Simulation summary

* cubic Fe$_3$Si [Fm$\bar{3}$m, cubic]: DFT-PBE mean atomic volume 11.0 Å3/atom [lab value: volume 11.34 Å³/atom (diffraction)]
* Bi$_3$SbTe$_6$, 2D form, in-plane strain: +2.4%, biaxial: DFT-PBE calculated E$_g$ (direct) 1.103 eV